DFT results

| Compound | Symmetry | Case | Theory | Remark | Result | observed |
|---|---|---|---|---|---|---|
| antifluorite dimagnesium carbide (111) | - | film thickness 12.5 Å | PBEsol | - | valence band maximum below the vacuum level 3.02 eV | - |
| trigonal SnNi<sub>2</sub>S<sub>3</sub> | P-3m1 | - | PBEsol+DMFT | - | highest long-lived on-site d-electron moment in the paramagnetic (PM) phase 0.487 μ_B; max. instantaneous d moment 1.152 μ_B; ratio of the quasiparticle effective mass to the band mass 1.494 | - |
| rhombohedral Ti<sub>2</sub>TaMo<sub>2</sub> (0001) | R-3m | film thickness 13.9 Å | HSE06 | - | N(E) within ~0.2 eV of E<sub>F</sub> 0.858 states/eV per atom | - |
| Cu3SbS4 | Pmn21 | Si substituting for S (site 3 of 3), 1 in 16 | PBEsol | - | substitution energy 1.47 eV | - |
| tetragonal ZrCoGe (100) | P4/nmm | film thickness 7.6 Å | r2SCAN | - | E<sub>vac</sub> − E<sub>F</sub> 3.89 eV | - |
| Ti6PdBi | Pm-3 | Sb substituting for Bi, 1 in 4 | r2SCAN+SOC | - | substitution energy -1.26 eV | - |
| tetragonal K<sub>2</sub>NaNbO<sub>4</sub> (100) | I-4 | film thickness 5.7 Å | PBEsol | - | surface energy 0.19 J m⁻² | - |
| rhombohedral tin(IV) selenide (SnSe<sub>2</sub>) | R-3m | 2D slab, 3-layer-thick film | r2SCAN | - | electron affinity χ 5.45 eV | SnSe2 (P-3m1): electron affinity = 5.18 eV (n-type) |
| In2Au2Sn | P21/m | (010) surface, 4.7 Å film | BEEF-vdW | doubtful: it includes the strain energy of another functional's geometry | surface energy 0.44 J m⁻² | - |
| monoclinic MgCd<sub>2</sub>S<sub>2</sub>Se | Cm | neutral Mg interstitial (Mg<sub>i</sub>), 36 atoms per supercell | DD-r2SCANH | - | computed largest E<sub>g</sub> near the Fermi energy 1.351 eV; computed E<sub>LUMO</sub> − E<sub>HOMO</sub> 1.302 eV | - |
| tetragonal Hf<sub>2</sub>Au<sub>3</sub> | I4/mmm | - | PBEsol | - | incompressibility 168 GPa | - |
| delafossite ScCuO<sub>2</sub> | R-3m | - | HSE06 | - | computed band-gap energy 3.66 eV | optical gap = 3.88 eV (3-layer polytype, powder, UV-vis absorption spectra) |
| orthorhombic Ca<sub>2</sub>BN<sub>2</sub>F (001) | Pnma | film thickness 5.0 Å | r2SCAN | - | avg. NN distance r<sub>NN</sub> 1.776 angstrom; distance between the top and bottom atomic planes of the slab 7.005 angstrom; closest atom–atom distance 1.336 angstrom | - |
| rhombohedral Sc<sub>2</sub>InS | R3m | - | r2SCAN | - | N(E) within ~0.2 eV of E<sub>F</sub> 0.507 states/eV per atom; mean Fermi speed 3.724 10⁵ m/s | - |
| MgScPtCu | F-43m | - | HSE06 | - | N(E) within ~0.4 eV of E<sub>F</sub> 0.469 states/eV per atom | - |
| tetragonal Ni<sub>3</sub>Cu | P4/mmm | Pd replacing Cu (Pd<sub>Cu</sub>), 1 of 8 replaced | PBEsol | - | unit-cell edge length a 2.472 angstrom; length of lattice vector c 7.016 angstrom; average distance from the dopant site to its 12 nearest neighbors 2.532 angstrom; relative change in volume per atom 1.181 % | - |
| tetragonal Hf<sub>2</sub>CrSi<sub>2</sub> | P4/mbm | - | r2SCAN | - | formation enthalpy -0.61 eV atom⁻¹ | - |
| tetragonal MnRh<sub>5</sub>In<sub>4</sub> (101) | P4/mmm | film thickness 12.4 Å | HSE06 | - | net magnetization 0.49 μB per atom | - |
| CaCu3S3 | R-3 | neutral S interstitial, 28-atom cell, from the pure elements | SevenNet-l3i5 (machine-learned potential) | - | defect formation energy 0.97 eV | - |
| hexagonal Hf<sub>3</sub>ZrNb<sub>2</sub>N<sub>6</sub> | P-6m2 | neutral Hf antisite on the Zr site (Hf<sub>Zr</sub>), 48 atoms per supercell | HISS | - | N(E) within ~0.4 eV of E<sub>F</sub> 0.260 states/eV per atom | - |
| hexagonal Cs<sub>2</sub>Ni<sub>3</sub>S<sub>4</sub> | P6<sub>3</sub>/mmc | Br replacing S (Br<sub>S</sub>) (site 1 of 2), 1 of 16 replaced | LDA | doubtful: it includes the strain energy of another functional's geometry | substitution energy 0.67 eV | - |
| monoclinic Y<sub>2</sub>Cr<sub>2</sub>CSi<sub>2</sub> | C2/m | neutral missing Si atom (v<sub>Si</sub>), 28 atoms per supercell | PBEsol | - | N(E) within ~0.4 eV of E<sub>F</sub> 0.624 states/eV per atom | - |
| monoclinic HfVSnS<sub>6</sub> | Cm | - | HSE06+D3(BJ) | - | computed band-gap energy 0.91 eV | - |
| orthorhombic Ta<sub>2</sub>VRu<sub>5</sub> (100) | Pbam | film thickness 8.0 Å | r2SCAN+SOC | - | E<sub>vac</sub> − E<sub>F</sub> 4.16 eV | - |